Calculated properties

[r2SCAN] monoclinic ordered NbAs₀.₅P₀.₅ (Cm): shortest As–neighbor distance in the first coordination shell = 2.590 angstrom, distance from As to its farthest first-shell neighbor = 2.624 angstrom
[MACE-MPA-0 (machine-learned potential)] tetragonal Ba₆Bi₃Se₂ (I4/mmm): formation energy per atom = -1.19 eV/atom
[HSE06] cubic Ti₆NiAl (Pm-3), -1% biaxial strain in the (001) plane: density of states N(E) averaged over approximately EF ± 0.2 eV = 0.756 states/eV per atom, ΔE vs. the undeformed cell = 1.986 meV per atom, average in-plane stress (tensile positive) = -2.175 GPa
[PBEsol] BaCa3Ni6Cu2 (R3m): density of states N(E) averaged over approximately EF ± 0.4 eV = 0.657 states/eV per atom
[PET-OMAD-S (machine-learned potential)] cubic MgPtNiIn (F-43m), -1% uniaxial strain along [111]: V/N = 15.3 A^3/atom
[r2SCAN0] chalcopyrite CuAlSe2 (I-42d), +1% uniaxial strain along [001], other dimensions held: calculated direct gap Eg,dir = 3.217 eV [experimental value: unstrained CuAlSe2 (I-42d): band gap 2.67 eV (295 K)]
[SCAN] tetragonal SrRh₄P₃ (P4/mmm): density of states N(E) averaged over approximately EF ± 0.2 eV = 0.320 states/eV per atom
[TASK] tetragonal ordered Ba₀.₅Sr₀.₅Cl₂ (P4/mmm) (remark: doubtful): hole eff. mass (directional harmonic avg.) = 1.244 mₑ
[TASK] trigonal Ga₂B₆N₅P₃ (P3m1): hole eff. mass (directional harmonic avg.) = 0.336 mₑ
[PBEsol+DMFT] TiZrVTe6 (Cm), +1.6% biaxial strain in the (001) plane: largest screened d-shell local moment in the paramagnetic phase = 1.851 μ_B, largest instantaneous d-shell magnetic moment = 2.442 μ_B, mass enhancement m*/m = 2.537
[SevenNet-0 (machine-learned potential)] tetragonal In₂O₂Te (I4/mmm): formation energy per atom = -1.04 eV/atom
[HSE06+D3] triclinic CH₃F₂NOS (P-1): calculated energy gap = 6.97 eV
[SCAN] tetragonal PbZnSe₂ (P4/mmm): density of states N(E) averaged over approximately EF ± 0.2 eV = 0.192 states/eV per atom, ⟨vF⟩ = 7.365 10⁵ m/s
[MACE-MPA-0 (machine-learned potential)] Sc4ZrAg (P4/mmm), +1.6% biaxial strain in the (001) plane: V/N = 23.4 A^3/atom
[PET-OMAD-S (machine-learned potential)] Sn2Zn2SeTe3 (I4/mmm) (remark: without LO-TO splitting): maximum zone-center phonon frequency (no LO-TO splitting) = 144 cm⁻¹
[DD-RSH-CAM] rhombohedral As₂S₂Se (R3m), +0.5% biaxial strain in the (0001) plane: calculated energy gap = 0.93 eV [experimental value: unstrained As2S2Se (amorphous): optical gap 2.1 eV]
[PBEsol] C11b NbSi₂ (I4/mmm), +4.5% shear strain between [100] and [001]: density of states N(E) averaged over approximately EF ± 0.2 eV = 0.319 states/eV per atom, ⟨vF⟩ = 6.663 10⁵ m/s, ΔE vs. the undeformed cell = 16.68 meV per atom, shear stress σs = 8.355 GPa
[AM05] NbPd (P4/mmm): formation energy per atom = -0.34 eV/atom
[SCAN] tetragonal TaCr₂Ga (P4/mmm): calculated energy gap = 0.00 eV
[rVV10] MgC2 (I4/mmm): calculated energy gap = 1.56 eV
[PET-MAD-S 1.6 (machine-learned potential)] Al7N5P2 (I-4m2): bulk elastic modulus = 156 GPa
[r2SCAN+SOC] cubic V₇Rh (Im-3m): V/N = 13.2 A^3/atom
[r2SCAN] orthorhombic C₁₀H₆N₄O₄ (Fmmm): hole eff. mass (directional harmonic avg.) = 1.803 mₑ
[PBEsol] tetragonal ordered CaSn₀.₅Si₀.₅P₂ (I-4): V/N = 23.2 A^3/atom